Rb₂CdTiO₄ (I4̄), lattice fixed to that of K₂CdTiO₄ | r²SCAN | bulk elastic modulus 62 GPa
Ca₄SSe₃ (R3̄m) | r²SCAN | bulk elastic modulus 54 GPa
MgNi₂Al (Fm3̄m) | r²SCAN | bulk elastic modulus 136 GPa
HfMo₃V₂N₆ (P3m1) | MACE-MPA-0 (machine-learned potential) | bulk elastic modulus 333 GPa
Cs₃SO₄Cl (P4̄3m) | SevenNet-l3i5 (machine-learned potential) | bulk elastic modulus 31 GPa
LuCuO₂ (R3̄m) | vdW-DF-C09 | bulk elastic modulus 132 GPa
Ti5Zn2 (C2/m) | PET-OMat-S (machine-learned potential) | bulk elastic modulus 104 GPa
MoP₂ (Pa3̄) | r²SCAN | bulk elastic modulus 120 GPa [experimental value: MoP2 (Cmc21): bulk modulus 238 GPa (equation-of-state fit to compression data)]
half-Heusler TiNiGe | GGA-PBEsol | bulk elastic modulus 160 GPa
In₆GaP₇ (R3) | r²SCAN | bulk elastic modulus 71 GPa
Ba2CdOsO6 (Fm-3m) | MACE-MPA-0 (machine-learned potential) | bulk elastic modulus 114 GPa
IrAgCu₂Co₄ (P3m1) | MACE-MPA-0 (machine-learned potential) | bulk elastic modulus 145 GPa
Nb₁₀Si₆C (P3̄1m) | PET-OMat-S (machine-learned potential) | bulk elastic modulus 187 GPa
Pt₃Co₅Pd₂ (P3m1) | PET-OMat-S (machine-learned potential) | bulk elastic modulus 195 GPa
TiCu₂Al (P4/mmm) | HSE | bulk elastic modulus 125 GPa
VFe2Sn3 (Cmmm) | PET-OMat-S (machine-learned potential) | bulk elastic modulus 76 GPa
Mn4NiIr3 (I4/mmm) | MACE-MPA-0 (machine-learned potential) | bulk elastic modulus 210 GPa
Nb₂Ir₂GaBi (I4̄2d), lattice fixed to that of Nb₂Co₂GaBi | GGA-PBEsol | bulk elastic modulus 331 GPa
Ti₆PdSe₂ (P6̄2m), lattice fixed to that of Zr₆PdSe₂ | GGA-PBEsol | bulk elastic modulus 46 GPa
Ni₃CoPt₄ (C2/m) | PET-OMat-S (machine-learned potential) | bulk elastic modulus 203 GPa
NaGaPH (P6₃mc) | SevenNet-l3i5 (machine-learned potential) | bulk elastic modulus 43 GPa
PbTiTeO₆ (P6̄c2) | MACE-MPA-0 (machine-learned potential) | bulk elastic modulus 88 GPa
TiMnCoGa (F4̄3m) | GGA-PBEsol | bulk elastic modulus 202 GPa
TaMo3 (Fm-3m) | GGA-PBEsol | bulk elastic modulus 265 GPa